First-principles data

Within DFT-HSE06, Ag2ZnGeS2Se2 in Fmm2 (in the Ag2CdGeS2Se2 lattice) is found to have a calculated VBM–CBM gap of 0.9 eV.
Bi2OS2 in P4/nmm was studied in HSE06+D3, where its calculated VBM–CBM gap equals 1.3 eV. In the lab, Bi2OS2 (P4/nmm) shows an optical gap of 0.99 eV (from a Tauc plot that assumes a direct transition, at an unstated temperature, by diffuse reflectance, on a powder).
Mg2ZnO3 in I4/mmm ((100) plane strained biaxially by -0.5%) was studied in DFT-PBEsol, where its calculated VBM–CBM gap equals 2.4 eV.
Ge4SiC3 in Pmm2 was studied in evGW0@r²SCAN, where its calculated VBM–CBM gap equals 0.6 eV.
Within DFT-PBEsol, CoPt7Ge4 in Pm ((001) plane strained biaxially by +1%) is found to have a calculated VBM–CBM gap of 0.0 eV.
Within DFT-PBEsol, Zr2Nb3CrN6 in P3m1 (ferromagnetic) is found to have a calculated VBM–CBM gap of 0.0 eV.
Within DFT-r2SCAN, 2H-ScCuO2 in P63/mmc (-0.75% uniaxial strain along [0001]) is found to have a calculated VBM–CBM gap of 2.6 eV. As measured, unstrained ScCuO2 (3-layer polytype, R-3m) has an optical gap of 3.88 eV (powder, UV-vis absorption spectra).
carbon diselenide in R-3m was studied in HSE06+D3, where its calculated VBM–CBM gap equals 3.3 eV.
Sr3V2O8 in R-3m (+0.75% uniaxial strain along [1-100]) was studied in DFT-HSE06, where its calculated VBM–CBM gap equals 5.2 eV. In the lab, unstrained Sr3V2O8 (rhombohedral, R-3m) shows an optical gap of 3.85 eV (fundamental absorption boundary, optical absorption).
C15 ZrCr2 in Fd-3m (+3% biaxial strain in the (111) plane) was studied in DFT-r2SCAN, where its calculated VBM–CBM gap equals 0.0 eV.
Ge7Sn in P-43m was studied in optB88-vdW, where its calculated VBM–CBM gap equals 0.0 eV. Measurements on Ge7Sn (alloy, Fd-3m) find a band gap of 0.49 eV (film, 4 K, photoluminescence peak).
Within DFT (LDA), CeCu2Pb2 in I4/mmm is found to have a calculated VBM–CBM gap of 0.0 eV.
Within DFT-HSE06, anti-ThCr2Si2-type Dy2BiO2 is found to have a calculated VBM–CBM gap of 0.0 eV. Measurements on Dy2BiO2 (I4/mmm) find a band gap of 0 eV (ThCr2Si2 type, a metal, no gap).
TaNiSi3 in Cmmm was studied in DFT-HSE06, where its calculated VBM–CBM gap equals 0.0 eV.
Within DFT-r2SCAN, CaCoS2O8 in C2/m (+0.5% strain applied along the [100] axis) is found to have a calculated VBM–CBM gap of 1.8 eV.
Hf5Fe4Au in P4/mmm (in the Ti5Fe4Au lattice) was studied in DFT-HSE06, where its calculated VBM–CBM gap equals 0.0 eV.
Within optPBE-vdW, CsCd4N2As in P4/mmm is found to have a calculated VBM–CBM gap of 0.0 eV.
SrAg2S2 in I41/amd was studied in PBE0, where its calculated VBM–CBM gap equals 3.8 eV.
Ta3Nb3W4Mo4 in Amm2 (Amm2 site ordering, fraction of unlike pairs = 67%) was studied in DFT-PBEsol, where its calculated VBM–CBM gap equals 0.0 eV.
Within DFT-HSE06, Ga8Pb in I4/mmm (in the Al8Pb lattice) is found to have a calculated VBM–CBM gap of 0.0 eV.
Li3CrO3H3 in R3 was studied in DFT-PBEsol, where its calculated VBM–CBM gap equals 1.6 eV.
Within sX-LDA, fcc xenon is found to have a calculated VBM–CBM gap of 6.8 eV. As measured, Xe (Fm-3m) has a band gap of 9.3 eV (solid, 55 K).
Within optB88-vdW, HfTiSe4 in C2 (remark: doubtful: the gap is so narrow that the bands may be crossed or inverted) is found to have a calculated VBM–CBM gap of 0.1 eV.
Hf4CrFe3 in P4/mmm was studied in r²SCAN-L, where its calculated VBM–CBM gap equals 0.0 eV.
Cd4Sn4PNAs6 in P1 (on the lattice of Zn4Sn4PNAs6) was studied in DFT-HSE06 (remark: doubtful: the k-points may have missed a band edge, or a crossing of bands), where its calculated VBM–CBM gap equals 0.2 eV.
Within DFT-HSE06, ScPt5Sb in P4/mmm (at 4.5 GPa) is found to have a calculated VBM–CBM gap of 0.0 eV.
RuCu5Al4 in P3m1 was studied in PBEsol+DMFT, where its calculated VBM–CBM gap equals 0.0 eV.
Within DFT-HSE06, LiLuNiSn in F-43m is found to have a calculated VBM–CBM gap of 0.5 eV.
Within MN15-L, B5H9 in I4mm is found to have a calculated VBM–CBM gap of 6.2 eV.
Nb2Fe2In in P4/mbm was studied in DFT-r2SCAN, where its calculated VBM–CBM gap equals 0.0 eV.
Within PBEsol+DMFT, Ti2Ta2CoAl7 in Imm2 ((001) plane strained biaxially by -1%) is found to have a calculated VBM–CBM gap of 0.0 eV.
Within DFT-HSE06, In5Ga3Se8 in Pm (in the In5Ga3S8 lattice) is found to have a calculated VBM–CBM gap of 1.0 eV.